First-principles data

Formula; Space group; System; Method; Remark; Theoretical band gap [eV]; experiment
monoclinic 1T'-WTe₂; -; -; r²SCAN+rVV10; -; 0.0; WTe2 (1T', 6-layer polytype): band gap = 0.06 eV (quantum spin Hall monolayer on bilayer graphene/6H-SiC, scanning tunneling spectroscopy)
ordered LaYbSe₂.₅S₀.₅; Cm; -; DFT-PBEsol; 4f levels left out; 0.3; -
ordered Cd₀.₆Zn₀.₄Se₀.₂Te₀.₅S₀.₃; Pm; -; DFT-HSE06; -; 1.1; -
Pt-Sn compound Pt₂Sn; I4/mmm; (100) facet, film 3.9 angstroms in thickness; DFT-HSE06; -; 0.0; -
BiGa₄Sb₃S₈; R-3m; -; DFT-HSE06; -; 0.0; -
Mg-Sc-Zn-In compound MgScZnIn; F-43m; (110) facet, film 16.8 angstroms in thickness; DFT-PBEsol; -; 0.0; -
iridium platinum boride (IrPtB₄); Pmm2; -; DFT-PBEsol; -; 0.0; -
magnesium tin iron fluoride (MgSnFeF₆); C2; -; HSE12s; doubtful: the k-points may have missed a band edge, or a crossing of bands; 4.5; -
potassium copper oxide (KCuO₂); -; (100) film, thickness ~9 Å, Rb replacing the outermost K atoms; DFT-HSE06; -; 2.6; -
Sc₂SbSe(100) surface; Pnma; film 6.8 angstroms in thickness; DFT-r2SCAN; -; 0.0; -
strontium iron boride (SrFeB); P4/nmm; -; HSEsol; -; 0.0; -
Mn2Fe3Ni2; C2/m; -; DFT-HSE06; not the ground state; 0.0; -
magnesium zinc nitride (MgZn₂N₂); P-3m1; -; HSEsol; -; 1.4; -
MnFeAl; P4/nmm; -; N12; -; 0.0; -
YTaO4; Pmn21; (100) surface, 8.9 Å film; DFT-HSE06; -; 4.6; YTaO4 (P2/c): optical gap = 5.1 eV (at an unstated temperature, from absorption and luminescence, on a powder)
yttrium iridium phosphide (YIr₂P₂); P4/nmm; (100) facet, film 8.2 angstroms in thickness; r²SCAN+D3(BJ)-ATM; -; 0.0; -
Ba-Sr-Cu compound BaSr₂Cu; -; (11-20) film, around 9 Å in thickness, indices relative to the ordered structure's axes, outermost Ba exchanged for Eu; DFT-HSE06; -; 0.0; -
Ti-Nb-Mo compound TiNbMo; P3m1; (11-20) facet, film 6.7 angstroms in thickness; DFT-HSE06; -; 0.0; -
Pd-Cu-Zn compound Pd₃CuZn; Cmcm; (001) facet, film 4.0 angstroms in thickness; DFT-PBEsol; -; 0.0; -
W-Pt-Ni compound W₂Pt₄Ni₃; -; (100) film, film thickness ~8 Å, plane indexed on the ordered lattice; DFT-r2SCAN; -; 0.0; -
ordered Mg₀.₅Cd₀.₁₂₅Hg₀.₁₂₅Zn₀.₂₅Se; Pm; -; evGW0@PBEsol; -; 1.8; -
lanthanum nickel copper silicide (LaNiCuSi₂); -; (100) film, around 8 Å in thickness, indices relative to the ordered structure's axes, outermost Cu exchanged for Ag; HISS+SOC; -; 0.0; -
Ti4GaAlN2; P-6m2; -; DFT-PBEsol; -; 0.0; -
Po₃Bi₂; R-3m; sheet, 1 ML; HSEsol; -; 0.8; -